| Crystal | Space group | Case | Method | Result | expt. |
|---|---|---|---|---|---|
| cubic titanium carbide | - | - | PBEsol | bulk modulus 267 GPa | bulk modulus 242 GPa (rock-salt) |
| ordered Cd₀.₅Hg₀.₅S | P3m1, trigonal | -1% uniaxial strain along [0001] | PBEsol | lowest optical phonon at the zone centre (negative if imaginary) 31.92 cm⁻¹ | - |
| RhCo | R3̄m, rhombohedral | - | PBE | density of states within about 0.2 eV of the Fermi level 1.485 states/eV per atom; mean Fermi velocity 3.473 10⁵ m/s; spin polarisation near the Fermi level -31.83 %; largest spin moment on one atom 1.905 μB | - |
| MnBi₂Te₄ | - | two-dimensional crystal | PBEsol | ionization energy 4.7 eV | - |
| NdO2 | Fm-3m | at 4 GPa | WC | density of states within about 0.2 eV of the Fermi level 2.616 states/eV per atom; mean Fermi velocity 0.373 10⁵ m/s; spin polarisation near the Fermi level 100 %; largest spin moment on one atom 2.293 μB | - |
| Fe₂CoNi | Cm, monoclinic | at 5 GPa | PBE | density of states within about 0.2 eV of the Fermi level 0.900 states/eV per atom; mean Fermi velocity 2.637 10⁵ m/s; spin polarisation near the Fermi level -58.53 %; largest spin moment on one atom 2.549 μB | - |
| ordered CuInS₁.₅Se₀.₅ | C2, monoclinic | - | mBJ | theoretical smallest direct gap 0.641 eV | CuInS1.5Se0.5 (alloy, I-42d): band gap 1.33 eV (film, 295 K, optical transmission) |
| Co₃Pd₂Ni₃ | Pm, monoclinic | +1% biaxial strain in the (001) plane | PBE | lattice constant a 4.531 Å; lattice constant b 2.628 Å; lattice constant c 8.290 Å; density 9.517 g/cm³; mean distance to the nearest neighbour 2.500 Å; shortest distance from Ni to its first shell of neighbours 2.449 Å | - |
| BaGaGeH | P3m1, trigonal | - | PET-OMat-S (machine-learned potential) | formation energy -0.5 eV/atom | - |
| V₂WTi | Fm3̄m, cubic | - | PBEsol | theoretical band gap 0.0 eV | - |
| wurtzite gallium phosphide | - | +5.4% shear strain between [0001] and [11-20] | PBEsol | theoretical band gap 1.2 eV | GaP (P63mc): band gap 2.19 eV (nanostructure, film, 10 K, photoluminescence excitation) |
| antifluorite Mg2Sn | Fm-3m | - | r²SCAN | longitudinal speed of sound in a polycrystal 5.107 km/s; transverse speed of sound in a polycrystal 3.138 km/s; elastic Debye temperature 348.8 K | Debye temperature 340 K (from elastic constants, from measured elastic constants) |